- Cu₄SI₂ [No. 5]: HSE theoretical least direct gap 1.98 eV
- TlAu3Se2 [P-3m1]: HSE theoretical least direct gap 1.66 eV
- ScO(CO₂)(OH) [No. 12]: r²SCAN theoretical least direct gap 2.21 eV
- Na₃PO₂S₂ [No. 36]: HSE theoretical least direct gap 4.47 eV
- SrHBr [No. 129]: r2SCAN+rVV10 theoretical least direct gap 4.15 eV
- Na₂Nb₂TeS₃ [No. 160]: HSE theoretical least direct gap 0.90 eV
- KLi₂BO₃ [No. 38]: r²SCAN theoretical least direct gap 3.40 eV
- RbNaSiO₃ [No. 4]: HSE theoretical least direct gap 5.70 eV
- RbSrSb [No. 129]: r2SCAN+rVV10 theoretical least direct gap 1.72 eV
- elpasolite Cs₂LiLaCl₆: GGA-PBEsol theoretical least direct gap 4.69 eV
- Li2Ca3AgSb3 [Amm2]: HSE theoretical least direct gap 1.24 eV
- BiI₃ [No. 12]: HSE theoretical least direct gap 2.36 eV; vs observed: BiI3 (R-3): smallest direct gap = 1.96 eV (single crystal, spectroscopic ellipsometry)
- Na₂MgSnTe₄ [No. 7]: HSE theoretical least direct gap 1.54 eV
- antifluorite Ca₂Si: HSE theoretical least direct gap 1.07 eV, density 1.95 g/cm³, energy above competing phases -38 meV/atom; vs observed: Ca2Si (PbCl2 type, Pnma): density = 2.17 g/cm³; Ca2Si (Pnma): band gap = 0.9 eV (298 K, from conductivity slope or optical absorption edge, not stated which)
- NaYSiO₄ [No. 62]: HSE theoretical least direct gap 6.24 eV
- CuReO₄ [No. 152]: HSE theoretical least direct gap 2.72 eV
- Ca₂SnGe₃Te₆ [No. 6]: HSE theoretical least direct gap 1.26 eV
- CsLi2Cl3 [Cmcm]: HSE theoretical least direct gap 6.98 eV
- RbAsO₂ [No. 57]: HSE theoretical least direct gap 5.18 eV
- Sr(NO₃)₂ [No. 205]: HSE theoretical least direct gap 5.87 eV
- RbMo₂SbO₈ [No. 9]: r2SCAN+rVV10 theoretical least direct gap 2.34 eV
- Na₃MoO₃F₃ [No. 146]: r2SCAN+rVV10 theoretical least direct gap 4.61 eV
- Sr(SCN)₂ [No. 15]: HSE theoretical least direct gap 5.08 eV
- Na₂PtS₂ [No. 12]: HSE theoretical least direct gap 2.84 eV
- Ga₂S₃ [No. 166]: HSE theoretical least direct gap 1.45 eV; vs observed: Ga2S3 (Cc): band gap = 3.2 eV
- Na₃AsTe₃ [No. 160]: r²SCAN theoretical least direct gap 1.05 eV
- NaLiCu₂O₄ [No. 2]: HSE theoretical least direct gap 2.82 eV
- Cs4TeS5 [Cm]: HSE theoretical least direct gap 2.26 eV
- LiTaS2 [R3m]: HSE theoretical least direct gap 2.20 eV
- InSeCl [No. 156]: HSE theoretical least direct gap 2.75 eV
- mullite-type Bi₂Al₄O₉: HSE theoretical least direct gap 4.07 eV
- SrHgSiS₄ [No. 40]: HSE theoretical least direct gap 3.37 eV